r2SCAN meta-GGA run on FePt2Pd6 [C2/m], +3% shear strain between [001] and [010] finished: net magnetization = 0.63 Bohr magnetons per atom
HSE06 hybrid DFT run on Cl3 K1 Mn1 [Pm-3m, No. 221], at 2 GPa finished: net magnetization = 0.00 Bohr magnetons per atom
r2SCAN+rVV10 run on Cl2 Mn1 O2 Sn2 [C2/m, No. 12], moments aligned ↑↑↓ finished: net magnetization = 0.24 Bohr magnetons per atom
HSE06 hybrid DFT run on Ni2SiO4 [Fd-3m], -1% uniaxial strain along [111] finished: net magnetization = 0.57 Bohr magnetons per atom
PBE+U run on Eu1 Fe10 Os2 [Immm, No. 71] finished: net magnetization = 1.10 Bohr magnetons per atom
PBEsol+SOC run on CoIrAgCu [Pmm2] finished: net magnetization = 0.49 Bohr magnetons per atom
HSE06 hybrid DFT run on murdochite-type Mg6MnO8, -1% uniaxial deformation along [001] finished: net magnetization = 0.20 Bohr magnetons per atom
r2SCAN meta-GGA run on Bi1 Ir1 O6 Rb1 [P312, No. 149] finished: net magnetization = 0.31 Bohr magnetons per atom
DFT (PBEsol) run on Cu2 O10 P2 U1 [C2/m, No. 12] finished: net magnetization = 0.00 Bohr magnetons per atom
PBEsol+SOC run on Li14Mn2O9 [P-3] finished: net magnetization = 0.40 Bohr magnetons per atom
MS-PBEl run on Co2 Cu1 [I4/mcm, No. 140] finished: net magnetization = 1.21 Bohr magnetons per atom
DFT (PBEsol) run on Nd2O3 [P-3m1] finished: net magnetization = 1.20 Bohr magnetons per atom
DFT (PBEsol) run on Pd3Co [P63/mmc], -0.75% biaxial strain in the (0001) plane finished: net magnetization = 0.78 Bohr magnetons per atom [measured: unstrained Pd3Co (phase not stated): saturation moment per atom = 0.84 μB]
DFT-LDA run on Ni5 Sc1 [P6/mmm, No. 191], +4.5% shear deformation between [1-100] and [11-20] finished: net magnetization = 0.24 Bohr magnetons per atom
r2SCAN meta-GGA run on ScCr2Ge2 [I4/mmm], -0.5% biaxial strain in the (001) plane finished: net magnetization = 0.00 Bohr magnetons per atom
r2SCAN meta-GGA run on Fe3 Rh1 [Pmmn, No. 59] (remark: doubtful: it relaxed to a cell whose proportions differ from the given one's by over 8%) finished: net magnetization = 2.41 Bohr magnetons per atom [measured: Fe0.75Rh0.25 (alloy): saturation moment per atom = 2.39 μB (0 K)]
rSCAN run on Cr1 Ir1 Ti1 Zn1 [F-43m, No. 216], -1% uniaxial deformation along [001] finished: net magnetization = 0.75 Bohr magnetons per atom
r2SCAN meta-GGA run on Mn1 Ni1 Te1 [R3m, No. 160] finished: net magnetization = 0.00 Bohr magnetons per atom
r2SCAN meta-GGA run on ilmenite NiTiO3 [R-3], -2% uniaxial strain along [0001] finished: net magnetization = 0.40 Bohr magnetons per atom [measured: unstrained NiTiO3 (R-3): saturation moment per atom = 0.446 μB (in a saturating field, 1.5 K, pulsed-field magnetisation)]
PBEsol+SOC run on D03-ordered Fe3Al, -2.4% uniaxial deformation along [111] finished: net magnetization = 1.42 Bohr magnetons per atom [measured: unstrained Fe3Al (Fm-3m): saturation moment per atom = 1.3 μB]
HSE06 hybrid DFT run on Ca3FeNb2O9 [P-3m1], at 3 GPa finished: net magnetization = 0.27 Bohr magnetons per atom
r2SCAN meta-GGA run on VRuCoAl [P4mm], on the lattice of VRuCoGa finished: net magnetization = 0.29 Bohr magnetons per atom
DFT (PBEsol) run on CeMnFeGe2 [I-4m2] (remark: doubtful) finished: net magnetization = 0.59 Bohr magnetons per atom
DFT-LDA run on Ir1 Mn1 [P4/mmm, No. 123], (001) plane strained biaxially by +1.5% finished: net magnetization = 0.00 Bohr magnetons per atom